First-principles data

With PBE, we obtain for FeNiSi (Cmcm) (remark: not the ground state) a calculated band gap of 0.0 eV.

Calculations on hexagonal WSi2 (P6_222) with r²SCAN+rVV10+SOC yield a volume of 13 Å³ per atom. Experimentally, WSi2 (I4/mmm) has a volume of 13.48 Å³/atom (diffraction).

With PBE, we obtain for Hf2SSeTe2 (Cm) a density of states within about 0.4 eV of the Fermi level of 0.196 states/eV per atom.

With PBEsol, we obtain for Zr3WRu2Si3 (Amm2) a volume of 16 Å³ per atom.

Calculations on InGa2As3(100) (Imm2) (8.2 Å slab) with PET-MAD-S 1.6 (machine-learned potential) yield a surface energy of 0.6 J/m².

With PBEsol, we obtain for a neutral Mg vacancy (6-fold site) in Mg3P2 (P-3m1) (30-atom cell) (remark: doubtful: the moment doesn't fit the electron count, so bands are partly filled on this k-mesh) a net spin moment of the cell of 0.836 μB and a largest spin moment on one atom of 0.038 μB.

Calculations on PbSi3C3Sn (R3m) with optB88-vdW yield a density of states within about 0.2 eV of the Fermi level of 0.211 states/eV per atom.

Calculations on ordered In0.5Ga0.5AlO3 (R32) with HSE06@PBE yield a calculated band gap of 4.3 eV.